{"compound": "rock-salt InAs", "space_group": "Fm-3m", "method": "DFT (PBEsol)", "crystal density [g/cc]": 6.979, "average distance from each atom to its closest neighbor [Å]": 2.826, "unit-cell edge length a [Å]": 5.652, "shortest interatomic distance involving In [Å]": 2.826, "experiment": "InAs (cubic -43m, F-43m): density = 5672 kg/m³"}
{"compound": "Cd2SSe", "space_group": "Pmc2_1", "system": "Pmc21 ordered phase, 25% dissimilar pairs", "method": "DFT (PBE)", "formation enthalpy [eV/atom]": -0.6}
{"compound": "HfVS4", "space_group": "Pc", "method": "TPSS", "net spin moment [Bohr magnetons per atom]": 0.2}
{"compound": "Zn2STe", "space_group": "P3m1", "method": "DFT (PBEsol)", "c33 [GPa]": 121.3, "c44 [GPa]": 22.04, "Poisson's ratio (Hill)": 0.305, "polycrystalline P-wave velocity [km s⁻¹]": 4.326, "vt (polycrystal) [km s⁻¹]": 2.292, "elastic-constant Debye temperature TD [K]": 266.8}
{"compound": "Ni2Al", "space_group": "P-3m1", "system": "+4.5% [11-20] uniaxial strain, lateral dimensions fixed", "method": "DFT (LDA)", "D(E) averaged from about 0.2 eV below to about 0.2 eV above EF [states/eV per atom]": 0.585, "ΔE vs. the undeformed cell [meV atom⁻¹]": 22.30, "σ_uniaxial (tensile > 0) [GPa]": 13.88}
{"compound": "Hf3S5Se", "system": "2D slab, biaxial strain ε∥ = +0.75%", "method": "hybrid DFT (HSE06)", "calculated lowest direct bandgap [eV]": 2.619}
{"compound": "Te", "space_group": "C2/m", "system": "at 4 GPa", "method": "PET-OMAD-S (machine-learned potential)", "volume per atom [A^3/atom]": 28, "experiment": "Te (P3121) at ambient pressure: volume = 33.99 Å³/atom (diffraction)"}
{"compound": "B2NP", "space_group": "R3m", "method": "LAK", "remark": "doubtful: it includes the strain energy of another functional's geometry", "formation enthalpy [eV/atom]": -0.3}